Computed values

Within HISS, ZnMg₃Te₄ (space group P4̄3m) (biaxially strained by +3% in the (111) plane) is found to have a calculated energy gap of 2.77 eV.
Within B3LYP, kesterite SnZnCu₂Se₄ (space group I4̄) (biaxially strained by +1% in the (100) plane) is found to have a calculated energy gap of 1.00 eV. Experiment gives unstrained SnZnCu2Se4 (kesterite, I-4) a band gap of 1.05 eV (300 K, direct).
HgMgSi₂P₄ (space group I4̄) was studied in r2SCAN, where its calculated energy gap equals 1.80 eV.
delafossite LaCuO2 (space group R-3m) (+2.4% biaxial strain in the (0001) plane) was studied in PBEsol+U, where its calculated energy gap equals 2.87 eV.
AlIr₂TaSr (space group I4̄m2) was studied in r2SCAN, where its calculated energy gap equals 0.00 eV.
Within QSGW, CdBeZn2O4 (space group I-42m) is found to have a calculated energy gap of 3.97 eV.
Within r2SCAN+D3(BJ), Mo₂WS₄Te₂ (space group Cm) (uniaxial strain ε = +2% along [010]) is found to have a calculated energy gap of 0.85 eV.
Within PBEsol, Mg₂SO (space group Cmmm) (applied [010]–[100] shear of +3.6%) is found to have a calculated energy gap of 2.05 eV.
Within SOGGA, Sn₂TiMg₅ (space group C222) (constrained to the Mg₅TiAl₂ lattice) is found to have a calculated energy gap of 0.00 eV.
Cd4SSe2Te (space group Amm2) was studied in HSE06, where its calculated energy gap equals 1.09 eV.
Within evGW@r2SCAN, CdZnSSe (space group Cm) (pressurized to 1.5 GPa) is found to have a calculated energy gap of 2.66 eV. In the lab, Cd0.5Zn0.5S0.5Se0.5 (wurtzite, P63mc) shows a band gap of 2.43 eV (film, 300 K, optical transmission).
wurtz-stannite Cu₂MgSiS₄ (ε_biax = +1.5% in the (001) plane, all other strains zero) was studied in r2SCAN0, where its calculated energy gap equals 3.94 eV. When unstrained Cu2MgSiS4 (Pmn21) is measured, the band gap is 3.2 eV (powder, UV/Vis/NIR diffuse reflectance).
Within PBEsol, TiSe (space group Pnma) is found to have a calculated energy gap of 0.00 eV.
SnGe₅Se₅Te (space group P3m1) was studied in LDA (remark: doubtful: the k-points may have missed a band edge, or a crossing of bands), where its calculated energy gap equals 0.41 eV.
Within r2SCAN+SOC, Cd2SeTe (space group I-42d) (at 0.5 GPa) is found to have a calculated energy gap of 0.88 eV.
Within PBEsol, AuCaBaAs (space group F4̄3m) is found to have a calculated energy gap of 0.38 eV.
Ag₂CaS₂ (space group P3̄m1) was studied in PBEsol, where its calculated energy gap equals 0.77 eV.
Within DD-RSH-CAM, GaRbGeBr₆ (space group P312) (constrained to the RbScGeBr₆ lattice) is found to have a calculated energy gap of 4.22 eV.
CsSbO2 (space group C2/c) was studied in revPBE0, where its calculated energy gap equals 4.19 eV.
Within PBEsol, Ag₄LuLa₃O₄ (space group I4mm) is found to have a calculated energy gap of 0.00 eV.
Nb₂TaS₂Se₄ (space group P3m1) (constrained to the TaPt₂S₂Se₄ lattice) was studied in rev-vdW-DF2, where its calculated energy gap equals 0.00 eV.
Ta2Pb (space group I4/mmm) (-3.6% biaxial strain in the (110) plane) was studied in TM, where its calculated energy gap equals 0.00 eV.
LuCdAsS (space group R3m) was studied in PBEsol, where its calculated energy gap equals 0.73 eV.
Pt₂Nb (space group Fd3̄m) (constrained to the NbCo₂ lattice) was studied in HSE12, where its calculated energy gap equals 0.00 eV.